Calculated properties

A nanosheet of ordered W₀.₅Mo₀.₅Se₂ [C2/m] (3 ML) was studied in r2SCAN+D3(BJ), where its E_vac − E_VBM equals 5.15 eV.

Within GGA-PBE, the (010) facet of ordered AlP₀.₇₅As₀.₂₅ [Cm] (t_film = 9.8 Å) is found to have an E_vac − E_VBM of 5.60 eV.

Within GGA-PBEsol, the (112̄0) facet of AgAlS₂ [P3m1] (t_film = 5.2 Å) is found to have an E_vac − E_VBM of 5.50 eV.

A sheet of α-PbO [P4/nmm] (3 layers) was studied in r²SCAN, where its E_vac − E_VBM equals 4.36 eV.

Within PW91, a nanosheet of Br₆NiSn [R3] (1 layer thick) is found to have an E_vac − E_VBM of 6.47 eV.

The (010) facet of ordered Sc₀.₅Al₀.₂₅In₀.₂₅N [Cm] (t_film = 7.8 Å) was studied in BLYP, where its E_vac − E_VBM equals 3.50 eV.

Experimentally, the (110) surface of AsIn (F-43m) has an ionisation energy of 5.42 eV ((110) face). The (110) facet of zinc-blende AsIn (t_film = 8.6 Å) was studied in GGA-PBEsol, where its E_vac − E_VBM equals 4.92 eV.

The (100) surface of LaSi2NbO8 [I-4m2] (6.9 Å film) was studied in HSEsol, where its E_vac − E_VBM equals 8.37 eV.

In the lab, AlAs (F-43m) shows an ionisation energy of 6 eV. Within GGA-PBE, the (110) facet of zinc-blende AlAs (t_film = 10.1 Å) is found to have an E_vac − E_VBM of 5.32 eV.

A nanosheet of ordered In₀.₅Ga₀.₅S [P6₃mc] (4 ML) was studied in HSE06+D3(BJ) (remark: doubtful), where its E_vac − E_VBM equals 6.81 eV.

A nanosheet of ordered GeS₀.₂₅Se₀.₇₅ [Pmc2₁] (2 ML) was studied in HSE06@PBE (remark: doubtful), where its E_vac − E_VBM equals 4.88 eV.

Within HSE06@PBE, the (010) facet of monoclinic C₂Ca-II (t_film = 6.1 Å) is found to have an E_vac − E_VBM of 5.78 eV.

A neutral Mo vacancy defect (next to 3 S and 3 Se) in a sheet of Mo₃S₄Se₂ (27-atom host supercell) was studied in GGA-PBEsol, where its E_vac − E_VBM equals 5.31 eV.

Within PBE0@PBE, the (100) surface of matlockite-type BaFCl [P4/nmm] (4.3 Å film) is found to have an E_vac − E_VBM of 8.59 eV.

In experiments on Na3Sb (P63/mmc), the ionisation energy is 3.1 eV (film, effective photoemission threshold of photocathode). Within PBE+D3(BJ), the (0001) surface of hexagonal Na3Sb [P63/mmc] (4.8 Å film) is found to have an E_vac − E_VBM of 2.82 eV.

Within vdW-DF2, the (110) surface of chalcopyrite InGaP2 [I-42d] (6.0 Å film) is found to have an E_vac − E_VBM of 5.49 eV.